Computed values

DFT (PBEsol) gives MgCd3Zn3Se7 (space group No. 160) ((0001)-plane biaxial strain: +4.5%) an average volume per atom of 27 Å³ per atom. DFT (PBEsol) predicts that 2H-gallium antimonide has an average volume per atom of 29 Å³ per atom. GFN1-xTB (tight binding) predicts that Ti3InN4 (space group No. 221) has an average volume per atom of 9 Å³ per atom. DFT (PBEsol) predicts that MnP-type nickel germanide ((001)-plane biaxial strain: -2.4%) has an average volume per atom of 13 Å³ per atom. In experiments on unstrained NiGe (Pnma), the volume is 13.40 Å³/atom (diffraction). DFT-LDA predicts that palladium monosilicide (space group No. 59) has an average volume per atom of 14 Å³ per atom. Experiment gives PdSi (Pnma) a volume of 14.51 Å³/atom (diffraction). r2SCAN meta-GGA gives natrite (sodium carbonate) ((001)-plane biaxial strain: +1.5%) an average volume per atom of 11 Å³ per atom. In the lab, unstrained Na2CO3 (C2/m) shows a volume of 11.56 Å³/atom (295 K, diffraction). DFT (PBE) gives neodymium oxyselenide (space group No. 164) an average volume per atom of 19 Å³ per atom. Measurements on it find a volume of 19.12 Å³/atom (diffraction). MACE-MPA-0 (machine-learned potential) gives L12 Pt3Zn (space group Pm-3m) an average volume per atom of 15 Å³ per atom. When it is measured, the volume is 14.75 Å³/atom (diffraction).